Computed values

When AuCuAl2O4 (gold copper aluminum oxide) (space group P-6m2) is calculated with SevenNet-l3i5 (machine-learned potential) (remark: without LO-TO splitting), the highest-frequency Γ mode without LO–TO splitting is 706 cm^-1.

When CrMnCl6 (space group R3) is calculated with rev-vdW-DF2, the average DOS within approximately ±0.2 eV of the Fermi level is 0.668 states/eV per atom, the spin polarization near the Fermi level is 99.98 % and the maximum local spin moment is 3.591 Bohr magnetons.

We ran PET-OMat-S (machine-learned potential) on InGa2As2P (space group P3m1) and found that its average volume per atom is 25 Å³/atom.

We ran r2SCAN on ordered Ta0.5Nb0.5C (space group P4/mmm) (under 5 GPa) and found that its average DOS within approximately ±0.2 eV of the Fermi level is 0.318 states/eV per atom and its average vF is 9.075 10⁵ m/s.

When ordered W0.5Mo0.5Se2 (space group P-6m2) is calculated with PBE0, the calculated band gap is 1.9 eV. Measurements on W0.5Mo0.5Se2 (monolayer, P63/mmc) find an optical gap of 1.57 eV (monolayer, 300 K, photoluminescence).

We ran r2SCAN on the Nb-Ta-Re compound Nb2TaRe (space group P2/m) and found that its calculated band gap is 0.0 eV.

We ran PBE on an isolated sheet of PbZnSe2 (lead zinc selenide) (remark: without LO-TO splitting) and found that its highest-frequency Γ mode without LO–TO splitting is 236 cm^-1.

We ran PBE on ordered Hf0.5Zr0.5Si (space group P2_1/m) (under biaxial strain of +1% in the (001) plane) and found that its longest center-to-vertex distance in the Zr coordination polyhedron is 2.910 Å and its out-of-plane strain ε⊥ for the (001) orientation is -0.789 %.

When VPtNi2Si4 (vanadium platinum nickel silicide) (space group Pm) is calculated with PET-OMat-S (machine-learned potential), the average volume per atom is 14 Å³/atom.

When cubic PbHfO3 is calculated with PBE, the D_calc is 10.04 g cm⁻³, the mean nearest-neighbour distance is 2.249 Å, the a-axis lattice constant is 4.154 Å and the ⟨d⟩ from the Hf site to its 6 NNs is 2.077 Å.

We ran HSE06@PBE on Ca2Bi2O5 (calcium bismuth oxide) (space group P2_1/c) and found that its calculated band gap is 3.0 eV.

We ran r2SCAN on an isolated sheet of Sb2SeTe2 (ε_biax = +2.4% in plane) and found that its lowest zone-centre optic mode frequency (negative when imaginary) is 40.42 cm^-1.

We ran PBE+D3(BJ) on Ag2CdSiSe4 (space group I-4) and found that its reciprocal of the direction-averaged inverse hole effective mass is 0.811 m_0.

When the Hg-In compound HgIn (space group R-3m) (under biaxial strain of +1.2% in the (0001) plane) is calculated with PBEsol, the average DOS within approximately ±0.2 eV of the Fermi level is 0.415 states/eV per atom, the average vF is 12.79 10⁵ m/s and the average in-plane normal stress (+ tensile, − compressive) is 0.673 GPa.

We ran PET-OMAD-S+D3(BJ) (machine-learned potential) on SiSe2 (space group Ibam) (-3.6% uniaxial strain parallel to [001]) and found that its average volume per atom is 24 Å³/atom. In the lab, unstrained SiSe2 (Ibam) shows a volume of 28.28 Å³/atom (diffraction).

When ordered Cd0.5Mg0.5S0.5Se0.5 (space group P3m1) is calculated with PET-OMat-S+D3(BJ) (machine-learned potential) (remark: without LO-TO splitting), the highest-frequency Γ mode without LO–TO splitting is 339 cm^-1.